PBEsol predicts that TaMoSiC3 in P3m1 has an energy of formation of 0.21 eV/atom.

HISS predicts that Cl6GeLi2Pb in R3 has a calculated band gap of 5.20 eV.

LDA gives Cu4Mg2PtRh in I4/mmm (remark: doubtful: it includes the strain energy of another functional's geometry) an energy of formation of -0.26 eV/atom.

r2SCAN predicts that Rb6Au4BrCl in I4/mmm has a density of 5.767 g/cm³, a mean distance to the nearest neighbour of 3.510 Å, a lattice constant a of 5.745 Å, a lattice constant c of 24.71 Å and a mean distance from the Rb site to its first shell of neighbours of 3.713 Å.

PET-OMAD-S (machine-learned potential) gives HfIn2Zn in P4/mmm a lowest optical phonon at the zone centre (negative if imaginary) of 106.8 cm⁻¹.

HSE06 gives AgGaPt2 in Fmmm a calculated band gap of 0.00 eV.

HSE06 gives AlAsInP in P3m1 (+3% shear, axes [1-100] and [0001]) a calculated band gap of 1.69 eV.

PBEsol predicts that As3CsHgZn3 in Pmm2 has a lowest optical phonon at the zone centre (negative if imaginary) of -55.38 cm⁻¹.

r2SCAN+rVV10 gives CaMo2O8Pb in I-4 a hole mass (harmonic mean over directions) of 1.795 m_e and an energy of mixing from PbMoO4 and CaMoO4 in the I41/a structure of 10.99 meV/atom.

PBEsol gives KNaCu2Se2 in P-3m1 (-1% biaxial strain in the (0001) plane) an energy relative to the unstrained cell of 2.212 meV/atom and a mean in-plane stress, positive in tension of -1.680 GPa.

r2SCAN predicts that FTeY in P-6m2 has a lowest optical phonon at the zone centre (negative if imaginary) of 135.8 cm⁻¹ and a lattice thermal conductivity along the c axis at 300 K of 5.862 W/(m K).

PBEsol predicts that NiRhSi4 in R-3m has a phonon-limited resistivity at 300 K of 13.8 μΩ cm.

LDA gives copper thiophosphate (Cu3PS4) in I-42m a mean electron mass of 0.52 m_e.

HSEsol+SOC predicts that CuGaO6Sn2 in R3 has a volume of 11.0 Å³/atom.

r2SCAN+rVV10 predicts that ordered Al0.75Ga0.25Sb in P-43m has an energy of mixing from GaSb and AlSb in the F-43m structure of 3.276 meV/atom.

LAK predicts that cubic perovskite BaMoO3 (under uniaxial strain of +1% in the [001] direction) has a volume of 13.7 Å³/atom.

PBEsol gives AlHf2Rh6Sc3 in Immm (-3.6% equibiaxial strain in (010)) a density of states within about 0.4 eV of the Fermi level of 0.502 states/eV per atom, an energy relative to the unstrained cell of 4.802 meV/atom and a mean in-plane stress, positive in tension of -2.447 GPa.

HSE06 gives Ag2ScGaSSe3 in P1 a mean electron mass of 0.33 m_e.

HSE06+D3 predicts that montroydite (mercuric oxide) has a calculated smallest direct gap of 3.031 eV.

HSE06 gives indium oxide (In2O3) in Pbcn (+1.5% equibiaxial strain in (010)) (remark: without LO-TO splitting) a top optical phonon of 608 cm-1. Experimentally, unstrained In2O3 (cubic bixbyite, Ia-3) has a highest zone-centre phonon of 628 cm⁻¹ (powder, 300 K, Raman scattering).

HSE06+D3(BJ) gives alpha-arsenic triselenide a calculated band gap of 2.05 eV. Measurements on it find a band gap of 1.8 eV.

PBEsol predicts that Cl4OOsTl in C2/m (+3% equibiaxial strain in (100)) has a density of states within about 0.2 eV of the Fermi level of 0.565 states/eV per atom.

mBEEF gives Al2GeMgN4 in Pm a mean electron mass of 0.29 m_e.

SevenNet-l3i5 (machine-learned potential) gives famatinite Cu3S4Sb (under uniaxial strain of +2% in the [100] direction) a lowest optical phonon at the zone centre (negative if imaginary) of 59.08 cm⁻¹.